tetragonal TaNb<sub>2</sub>N<sub>3</sub> in P4/mmm, no. 123 was studied in HSE06, where its V/N equals 12.6 Å³/atom.
Within PBEsol, tetragonal TaMnIr<sub>2</sub> in I-4m2, no. 119 (remark: not the ground state) is found to have a V/N of 14.2 Å³/atom.
Within PET-OMat-S (machine-learned potential), Zr3N2 in R-3m is found to have a V/N of 14.6 Å³/atom.
tetragonal ordered Sr<sub>0.5</sub>Ca<sub>0.5</sub>F<sub>2</sub> in I4<sub>1</sub>/amd, no. 141 was studied in PET-MAD-S 1.6+D3(BJ) (machine-learned potential), where its V/N equals 14.7 Å³/atom.
monoclinic ordered MoS<sub>1.5</sub>Te<sub>0.5</sub> in Pm, no. 6 was studied in HSE06+D3(BJ), where its V/N equals 18.3 Å³/atom.
monoclinic La<sub>2</sub>S<sub>2</sub>Po in C2/m, no. 12 was studied in PBEsol, where its V/N equals 30.0 Å³/atom.
Within HSE06, Ga2MoWO8F2 in P-4m2 (-1.6% uniaxial strain along [100]) is found to have a V/N of 13.2 Å³/atom.
hexagonal Ni<sub>2</sub>CuSn in P6<sub>3</sub>/mmc, no. 194 was studied in HSE06, where its V/N equals 14.0 Å³/atom. Measurements on Ni2CuSn (Fm-3m) find a volume of 13.05 Å³/atom (diffraction).
trigonal ordered Cd<sub>0.75</sub>Hg<sub>0.25</sub>S<sub>0.5</sub>Te<sub>0.5</sub> in P3m1, no. 156 (6 GPa) was studied in HSE06, where its V/N equals 27.3 Å³/atom.
trigonal CsPbGaCl<sub>6</sub> in P312, no. 149 was studied in MS-B86bl, where its V/N equals 38.2 Å³/atom.
Within LDA, tetragonal Pb<sub>4</sub>CdS<sub>5</sub> in I4, no. 79 is found to have a V/N of 24.2 Å³/atom.
tetragonal lanthanum oxyselenide (La<sub>2</sub>O<sub>2</sub>Se) in I4/mmm, no. 139 ((001) in-plane biaxial strain of -1%) was studied in PET-OMat-S (machine-learned potential), where its V/N equals 20.6 Å³/atom. As measured, unstrained La2O2Se (P-3m1) has a volume of 20.44 Å³/atom (diffraction).